Calculated properties

Ga2SeS [P-3m1], sheet, 2 layers | DFT (PBE) | ionisation energy: 5.8 eV
cesium lead bromide [No. 140], (100) face, 8.1 Å film | PBE+D3 | ionisation energy: 5.9 eV; vs lab value: CsPbBr3 (perovskite, Pnma): ionisation energy 5.5 eV (film, ultraviolet photoelectron spectroscopy)
Cd2SnO4 [Pbam], (010) surface, 10.0 Å film | PBE+D3(BJ) | ionisation energy: 5.9 eV
zirconium silicate, thin film exposing the (001) face, about 13 Å thick, with S for the outermost O | DFT (PBEsol) | ionisation energy: 6.0 eV